Q: What does DFT (r2SCAN) give for ordered Ba$_{0.5}$Ca$_{0.5}$B$_{6}$ [Fm$\bar{3}$m, #225]?
A: The bulk modulus B is 153 GPa.

Task: estimate the DFT (r2SCAN) result for Ag$_{3}$AuIn$_{2}$ [Cmmm, #65].
Answer: calculated band gap including spin-orbit coupling 0.00 eV

Task: estimate the DFT (r2SCAN) result for 193Ir Mössbauer spectroscopy of Ti$_{4}$CoIr$_{3}$ [I4/mmm, #139].
Answer: ⟨δ⟩ relative to Ir metal 1.80 mm/s

Q: What does DFT (r2SCAN) give for La2NiRh3As4 [P-4m2]?
A: The abs. cross section per particle volume (small sphere in water, 400–700 nm) is 18 μm²/μm³ and the abs. cross section per particle volume (small sphere in water, 700–1350 nm) is 7.8 μm²/μm³.

Task: estimate the DFT (r2SCAN) result for V$_{8}$N [P4$_{2}$/mnm, #136].
Answer: ε″ (interband, 0.5 eV) 82, ε″ (interband, 0.75 eV) 46, ε″ (interband, 1 eV) 40, ε″ (interband, 1.25 eV) 36, ε″ (interband, 1.5 eV) 33 and ε″ (interband, 2 eV) 24

Task: estimate the DFT (r2SCAN) result for Y$_{2}$TiGaN [P4/mmm, #123].
Answer: abs. cross section per particle volume (small sphere in water, 400–700 nm) 15 μm²/μm³ and abs. cross section per particle volume (small sphere in water, 700–1350 nm) 4.1 μm²/μm³

Task: estimate the r²SCAN+rVV10 result for PaOSCl [R3m, #160].
Answer: conduction-band density-of-states effective mass 16 m_0, effective density of states in the conduction band at 300 K 1.6e+21 cm^-3, energy offset of the second conduction band from the first 0.07 eV, m$_{h}$* 3.1 m_0, density of states effective mass of holes 6.6 m_0 and hole effective density of states (Nv) at 300 K 4.3e+20 cm^-3

Task: estimate the r²SCAN+rVV10 result for CaIn$_{5}$Bi$_{2}$ [Pbam, #55].
Answer: Re ε$_{r}$ at 633 nm wavelength -24 and imaginary part of the dielectric constant at a wavelength of 633 nm 28

Task: estimate the r²SCAN+U result for MnGaTaO$_{6}$ [P4$_{2}$nm, #102].
Answer: B/G 1.98, longitudinal speed of sound 7.41 km/s, sound velocity v$_{T}$ (shear mode) 4.07 km/s, average speed of sound 4.53 km/s, Debye temperature T$_{D}$ 620 K and minimum lattice thermal conductivity κ$_{min}$ 1.8 W/(m K)

Task: estimate the DFT (r2SCAN) result for Pr2Te4O11 [C2/c].
Answer: C44 36.0 GPa, C55 39.4 GPa, C66 43.5 GPa, C15 -16.5 GPa, C25 -10.8 GPa and C35 -18.5 GPa

Task: estimate the DFT (r2SCAN) result for CaRh$_{4}$O$_{8}$ [R$\bar{3}$m, #166].
Answer: electric field gradient (EFG) V$_{zz}$ at calcium nuclei -1.24 ×10²¹ V/m², asymmetry parameter of the electric field gradient at Ca 0.00, absolute value of eQV_zz/h at the calcium nucleus 1.22 MHz and highest nuclear quadrupole resonance frequency of calcium 0.262 MHz

Task: estimate the DFT (r2SCAN) result for La$_{3}$CuGe$_{2}$ [Pnma, #62].
Answer: electronic density of states at the Fermi level N(E$_{F}$) 0.42 per eV per atom

Q: What does r²SCAN+rVV10 give for ordered Cs$_{0.8}$Rb$_{0.2}$H [R$\bar{3}$m, #166]?
A: The shortest Rb–H bond length is 3.02 Å and the shortest Cs–H bond length is 3.13 Å.

Task: estimate the r²SCAN+U result for ZnMnGe$_{2}$O$_{6}$ [P2$_{1}$/c, #14].
Answer: conduction-band density-of-states effective mass 0.35 m_0, effective density of states in the conduction band at 300 K 5.1e+18 cm^-3, energy separation to the next conduction band of the same spin 1.76 eV, m$_{h}$* 19 m_0, density of states effective mass of holes 15 m_0 and hole effective density of states (Nv) at 300 K 1.5e+21 cm^-3

Task: estimate the hybrid DFT (HSE06) result for C$_{14}$H$_{12}$F$_{12}$I$_{2}$N$_{2}$ [P$\bar{1}$, #2].
Answer: calculated energy gap 5.1 eV

Task: estimate the DFT (r2SCAN) result for AsPO$_{5}$ [C2/c, #15].
Answer: average volume per atom 11 Å³/atom
In experiments on AsPO5 (P212121), the volume is 11.14 Å³/atom (diffraction).